First-principles data

| compound | space group | case | theory | remark | ionization energy [eV] | lab value |
|---|---|---|---|---|---|---|
| alpha-GeSe | Pnma | 2D sheet, 1L | LDA | - | 4.8 | GeSe (orthorhombic layered, Pnma): ionisation energy = 5.48 eV (XPS) |
| (11-20)-oriented InAlPAs surface | P3m1 | slab thickness = 8.1 Å | PBE+D3(BJ) | - | 5.3 | - |
| Sn3Ge5S3Se5 | Pm | sheet, 2 layers | LDA | doubtful | 4.9 | - |
| ordered BiBr2.5Cl0.5 | - | 2D sheet | LAK | doubtful | 7.7 | - |
| (110)-oriented zinc blende AlN surface | - | slab thickness = 4.7 Å | PBE | - | 5.2 | AlN (P63mc): ionisation energy = 9.5 eV (air-exposed epitaxial film, unchanged after sputter and anneal, synchrotron ARUPS) |
| ordered InTe0.5Se0.5 | Cm | 2D sheet, 1L | HSE06@PBE | doubtful | 6.0 | - |
| (0001)-oriented alpha-Ga2O3 surface | R-3c | slab thickness = 13.5 Å | HSE06@PBE | - | 8.2 | - |
| Sb2SeTe2 | R3m | 2D sheet, number of layers: 3 | PBE+D3(BJ) | doubtful | 5.3 | - |
| ordered Cd0.25Zn0.75S | - | (11-20)-oriented slab, about 8 Å thick, orientation given in the ordered crystal's axes, with selenium in place of the outermost sulfur | HSE06@PBE | - | 6.9 | - |
| (0001)-oriented corundum-type Rh2O3 surface | - | slab thickness = 18.7 Å | PBEsol | - | 5.0 | - |
| MoTe2 | - | 2D sheet | r²SCAN | - | 5.0 | - |
| (100)-oriented orthorhombic ZnGeN2 surface | Pna21 | slab thickness = 5.4 Å | PBEsol | - | 5.7 | - |
| (110)-oriented zinc blende GaN surface | - | slab thickness = 8.0 Å | WC | - | 5.8 | GaN (P63mc): ionisation energy = 7.5 eV (p-type; sum of electron affinity and band gap) |
| (110)-oriented zinc blende GaSb surface | F-43m | slab thickness = 13.2 Å | HSE06 | - | 4.8 | ionisation energy = 4.91 eV ((110) face) |
| (11-20)-oriented InGaPAs surface | R3m | slab thickness = 6.2 Å | r2SCAN+D3(BJ) | - | 5.3 | - |
| PtS2 | P-3m1 | 2D sheet, 1L | PBEsol | - | 6.5 | - |
| MoSeTe | P-3m1 | 2D sheet, number of layers: 3 | rev-vdW-DF2 | doubtful | 4.4 | - |
| (110)-oriented NaCl-type RbH surface | - | slab thickness = 4.2 Å | PBE+D4 | - | 3.2 | - |
| LaOBiS2 | P4/nmm | sheet, 1 layer | PBE+D3 | - | 5.3 | - |
| 2H-SnS2 | P-3m1 | sheet, 4 layers | LDA | - | 6.7 | SnS2 (P-3m1): ionisation energy = 6.44 eV (single crystal, 300 K, slight surface contamination, possible band bending, XPS) |
| (11-20)-oriented SrLi4CTe surface | R3m | slab thickness = 10.6 Å | LDA | doubtful: the cells may differ in a second way, such as a distortion that only some of them made, so their differences needn't come from the stated change | 2.4 | - |
| (100)-oriented MgCd3HgTe5 surface | Imm2 | slab thickness = 7.0 Å | PBE | - | 5.2 | - |
| Zn2AsBr | R3m | 2D sheet, 1L | optB88-vdW | doubtful | 4.2 | - |
| (10-10)-oriented SiGe5C6 surface | P31m | slab thickness = 9.5 Å | LDA | - | 4.8 | - |
| (001)-oriented Ba2ZnO3 surface | C2/c | slab thickness = 12.4 Å | LDA | - | 3.8 | - |
| (11-20)-oriented ordered Sn0.5Ge0.25Si0.25 surface | R3m | 4.2 Å slab, dangling bonds saturated with H | LDA | - | 5.1 | - |
| (001)-oriented theta-Al2O3 surface | - | slab thickness = 10.9 Å | PBEsol | - | 6.6 | - |
| Li3Sb | Fm-3m | (110) surface, 4.6 Å film | PBEsol | - | 3.5 | Li3Sb (α, Na3As type, P63/mmc): ionisation energy = 3.9 eV (photoemissive threshold) |
| alumotantite (AlTaO4) | - | (010) slab, slab thickness = 16.9 Å | r²SCAN | - | 7.3 | - |
| (100)-oriented ordered HgSe0.4Te0.6 surface | Imm2 | slab thickness = 9.2 Å | PBE | - | 5.1 | - |
| (100)-oriented LaScAl2O6 surface | Imm2 | slab thickness = 5.3 Å | LDA | doubtful: the cells may differ in a second way, such as a distortion that only some of them made, so their differences needn't come from the stated change | 5.2 | - |
| GeS2 | P42/nmc | 2D sheet, number of layers: 2 | r2SCAN+D3(BJ) | - | 5.9 | - |